We ran r2SCAN on a substitutional tungsten impurity at the gallium site in L12 Fe3Ga (Pm-3m, #221) (1 in 8) and found that its a-axis length is 3.643 Å, its average distance from the dopant site to its 12 nearest neighbors is 2.609 Å and its ΔV_atom/V_atom is 0.331 %.

When a substitutional gallium impurity at the aluminum site in Zr3AlC2 MAX phase (1 in 6) is calculated with r2SCAN, the a-axis length is 3.336 Å, the cell length c is 19.87 Å, the average distance from the dopant site to its 12 nearest neighbors is 3.187 Å and the ΔV_atom/V_atom is -0.261 %.

When Cd substituting for Tl in Tl2Pb2Se3 (P-1) (1 in 8) is calculated with r2SCAN, the a-axis length is 4.357 Å, the unit cell dimension b is 6.913 Å, the cell length c is 7.555 Å, the average distance from the dopant site to its 7 nearest neighbors is 3.278 Å and the ΔV_atom/V_atom is -2.405 %.

We ran r2SCAN on ScAgGa (P-6m2, #187) and found that its a-axis length is 4.461 Å and its cell length c is 3.208 Å.

We ran PBEsol on a substitutional silver impurity at the iridium site in MoIrCo2 (P4/mmm, #123) (1 in 8) and found that its a-axis length is 3.702 Å, its cell length c is 3.599 Å, its average distance from the dopant site to its 12 nearest neighbors is 2.631 Å and its ΔV_atom/V_atom is 0.470 %.

We ran r2SCAN on Ca4Ni (R-3m, #166) and found that its a-axis length is 7.885 Å and its cell length c is 9.661 Å.

We ran r2SCAN on a substitutional mercury impurity at the indium site (site 3 of 7) in In7P4As3 (Cm, #8) (14.3% Hg) and found that its a-axis length is 18.48 Å, its unit cell dimension b is 4.221 Å, its cell length c is 10.37 Å, its average distance from the dopant site to its 4 nearest neighbors is 2.588 Å and its ΔV_atom/V_atom is -0.377 %.

We ran rVV10 on a substitutional lead impurity at the antimony site (next to 6 Se) in ScSbSe2Te (P1, #1) (1 in 6) and found that its a-axis length is 4.047 Å, its unit cell dimension b is 7.196 Å, its cell length c is 10.05 Å, its average distance from the dopant site to its 6 nearest neighbors is 3.037 Å and its ΔV_atom/V_atom is -0.033 %.

When a substitutional zinc impurity at the cadmium site in Ba2CdH6 (I4/mmm, #139) (1 in 5) is calculated with r2SCAN, the a-axis length is 4.282 Å, the cell length c is 14.65 Å and the ΔV_atom/V_atom is 0.418 %.

When a substitutional silicon impurity at the germanium site (site 1 of 2) in CuGe2P3 (Cc, #9) (1 in 12) is calculated with r2SCAN, the a-axis length is 6.523 Å, the unit cell dimension b is 11.32 Å, the cell length c is 6.536 Å, the average distance from the dopant site to its 4 nearest neighbors is 2.278 Å and the ΔV_atom/V_atom is -0.582 %.

We ran r2SCAN on CuAsSe (Pnma, #62) and found that its a-axis length is 11.74 Å, its unit cell dimension b is 3.931 Å, its cell length c is 5.571 Å, its density is 5.617 g/cm3, its average nearest-neighbor distance ⟨dNN⟩ is 2.364 Å and its smallest interatomic separation is 2.349 Å. As measured, CuAsSe (Pbcn) has a density of 5.5 g/cm³ (single crystal, measured density).

We ran PBEsol on PrNi2In (Pmma, #51) and found that its a-axis length is 5.100 Å, its unit cell dimension b is 4.011 Å, its cell length c is 6.938 Å, its density is 8.730 g/cm3, its average nearest-neighbor distance ⟨dNN⟩ is 2.562 Å and its average distance from Pr to its 13 nearest neighbors is 3.079 Å. When it is measured, a = 5.214, b = 4.107, c = 7.127 Å (single crystal, 295 K, single-crystal X-ray diffraction, on the paper's own axes).

When a substitutional antimony impurity at the tin site in Al2SnO5 (Cmcm, #63) (1 in 6) is calculated with r2SCAN, the a-axis length is 3.644 Å, the unit cell dimension b is 9.571 Å, the cell length c is 10.11 Å, the average distance from the dopant site to its 6 nearest neighbors is 2.119 Å and the ΔV_atom/V_atom is 0.697 %.

We ran r2SCAN on a substitutional calcium impurity at the vanadium site in α-zinc orthovanadate (1 in 4) and found that its a-axis length is 6.015 Å, its unit cell dimension b is 12.04 Å, its cell length c is 8.449 Å, its average distance from the dopant site to its 4 nearest neighbors is 2.257 Å and its ΔV_atom/V_atom is 6.243 %.

When a substitutional zirconium impurity at the molybdenum site in orthorhombic molybdenum trioxide (25% Zr) is calculated with r2SCAN+rVV10, the a-axis length is 12.95 Å, the unit cell dimension b is 3.726 Å, the cell length c is 4.125 Å, the average distance from the dopant site to its 4 nearest neighbors is 2.022 Å and the ΔV_atom/V_atom is 0.109 %.

We ran r2SCAN on Ir3PtGa4 (P4/mmm, #123) and found that its a-axis length is 2.902 Å and its cell length c is 13.43 Å.

When CuAl2Se4 (I-42m, #121) is calculated with r2SCAN, the a-axis length is 5.297 Å and the cell length c is 11.66 Å.

When a substitutional gold impurity at the copper site in ScCuGa2 (Cmcm, #63) (1 in 8) is calculated with r2SCAN, the a-axis length is 4.126 Å, the unit cell dimension b is 9.744 Å, the cell length c is 6.401 Å, the average distance from the dopant site to its 9 nearest neighbors is 2.732 Å and the ΔV_atom/V_atom is 1.419 %.

When a substitutional phosphorus impurity at the germanium site in thortveitite-type indium germanate (1 in 8) is calculated with r2SCAN, the a-axis length is 6.715 Å, the unit cell dimension b is 8.856 Å, the cell length c is 4.906 Å, the average distance from the dopant site to its 4 nearest neighbors is 1.547 Å and the ΔV_atom/V_atom is -0.216 %.

We ran HSE06 on Ra2TlTaO6 (Fm-3m, #225) and found that its a-axis length is 8.487 Å, its density is 10.14 g/cm3, its average nearest-neighbor distance ⟨dNN⟩ is 2.219 Å and its smallest interatomic separation is 1.990 Å.

We ran HSE06 on a substitutional fluorine impurity at the oxygen site in KPtO6I (P312, #149) (1 in 18) and found that its a-axis length is 5.195 Å, its cell length c is 6.051 Å, its average distance from the dopant site to its 2 nearest neighbors is 2.257 Å and its ΔV_atom/V_atom is 2.023 %.

We ran r2SCAN on a substitutional zirconium impurity at the copper site in delafossite copper gallium oxide (R-3m, #166) (7.69% Zr) and found that its a-axis length is 2.971 Å, its cell length c is 17.38 Å, its average distance from the dopant site to its 2 nearest neighbors is 2.051 Å and its ΔV_atom/V_atom is 1.694 %.

We ran r2SCAN on Zr3NbPd2 (P4/mmm, #123) and found that its a-axis length is 3.398 Å, its cell length c is 9.924 Å, its density is 8.395 g/cm3, its average nearest-neighbor distance ⟨dNN⟩ is 2.893 Å and its smallest interatomic separation is 2.858 Å.

We ran r2SCAN on Bi substituting for Hf (3-fold site) in Hf8C4N (R-3m) (1 in 16) and found that its a-axis length is 6.542 Å, its cell length c is 16.08 Å, its average distance from the dopant site to its 3 nearest neighbors is 2.844 Å and its ΔV_atom/V_atom is 1.930 %.

We ran r2SCAN on a substitutional sulfur impurity at the bromine site (next to 2 Ca and 1 Mn) in a sheet of Ca2MnBr6 (1 in 18) and found that its a-axis length is 4.099 Å, its unit cell dimension b is 21.29 Å, its distance between the outermost atomic planes is 3.272 Å, its average distance from the dopant site to its 3 nearest neighbors is 2.578 Å and its relative change in area per atom is -1.002 %.

When Cu substituting for Si in Y5Si3 (P63/mcm) (1 in 12) is calculated with r2SCAN, the a-axis length is 8.445 Å, the cell length c is 6.417 Å, the average distance from the dopant site to its 11 nearest neighbors is 3.208 Å and the ΔV_atom/V_atom is 0.179 %.

We ran r2SCAN on Chevrel-phase YMo6S8 and found that its a-axis length is 9.141 Å and its cell length c is 11.32 Å. Experimentally, it has a = 9.08, c = 11.25 Å (rhombohedral, hexagonal axes).

We ran r2SCAN on Mn substituting for Ta in A15 Ta3Au (Pm-3n) (1 in 24) and found that its a-axis length is 5.199 Å, its average distance from the dopant site to its 14 nearest neighbors is 3.010 Å and its ΔV_atom/V_atom is -0.590 %.

We ran PBEsol on Np4SO3 (Pm-3m) and found that its a-axis length is 4.962 Å.

We ran r2SCAN on Ta substituting for Ge in LiNbO3-type ZnGeO3 (R3c) (1 in 8) and found that its a-axis length is 5.063 Å, its cell length c is 13.32 Å, its average distance from the dopant site to its 6 nearest neighbors is 1.985 Å and its ΔV_atom/V_atom is 3.927 %.

When cadmium selenide (CdSe) (Fm-3m, #225) is calculated with r2SCAN, the a-axis length is 5.691 Å.

When a substitutional lanthanum impurity at the strontium site (site 2 of 2) in BaSr2Cu (R3m, #160) (1 in 14) is calculated with r2SCAN, the a-axis length is 4.452 Å, the cell length c is 32.53 Å, the average distance from the dopant site to its 3 nearest neighbors is 2.883 Å and the ΔV_atom/V_atom is -0.924 %.